## SnSSe (space group P21/m, #11)
PBE+D3(BJ) results
mean atomic volume: 24.1 Å³ per atom

## Mo2SeTe3 (space group P-6m2)
DFT (LDA) results
electron effective mass m*: 0.67 m₀

## CrVTe4 (space group P-6m2)
rev-vdW-DF2 results
a-axis length: 3.527 Å
cell parameter along the c axis: 13.55 Å
ρ: 6.979 g cm⁻³
mean nearest-neighbour (NN) spacing: 2.666 Å

## Ga2AlInO6 (space group R3, #146), at p = 4 GPa
DFT-PBEsol results
mean atomic volume: 9.9 Å³ per atom

## half-Heusler NiMnSb (space group F-43m)
DFT (LDA) results
lowest q = 0 optical phonon frequency ν_opt (minus sign if imaginary): 190.6 1/cm

## CuAu-ordered AlGaAs2 (space group P-4m2, #115)
PBE+D3(BJ) results
mean atomic volume: 22.9 Å³ per atom

## Nb2CN (space group Pmm2, #25)
DFT-PBE results
mean atomic volume: 11.2 Å³ per atom

## brownmillerite-type Sr2MnGaO5
PBE+U results
mean atomic volume: 13.9 Å³ per atom
experiment: volume = 13.39 Å³/atom (diffraction)

## Al6TeSe2S3 (space group Cm, #8)
HSE06@PBE results
calculated Eg^dir: 2.137 eV

## Cs2Pb2Cl3IBr2 (space group Pmm2, #25)
DFT-PBEsol results
electron effective mass m*: 0.26 m₀

## HfZrTi2Si4 (space group Pmmm)
DFT-PBEsol results
DOS within ~0.2 eV of EF: 0.551 states/eV per atom

## Ge4Sn (space group I-4m2, #119)
DFT (LDA) results
lowest q = 0 optical phonon frequency ν_opt (minus sign if imaginary): 49.74 1/cm

## Ga2BAs3 (space group P3m1)
DFT-PBE results
a-axis length: 3.862 Å
cell parameter along the c axis: 9.563 Å
ρ: 5.040 g cm⁻³
mean nearest-neighbour (NN) spacing: 2.291 Å
shortest bond length from As to its first coordination sphere: 2.080 Å
longest As–neighbour distance in the first coordination sphere: 2.489 Å

## TiSiO4 (space group P-421m)
SevenNet-0 (machine-learned potential) results
remark: without LO-TO splitting
highest optical phonon frequency at Γ: 852 1/cm

## LaSc2AlN4 (space group P2/m, #10)
DFT-PBE results
mean atomic volume: 12.9 Å³ per atom

## Y3Sc2AlN6 (space group P3m1, #156), uniaxial [11-20] strain of -1.2%
DFT-PBE results
energy relative to the unstrained structure: 1.548 meV atom⁻¹
σ (uniaxial, tension positive): -3.236 GPa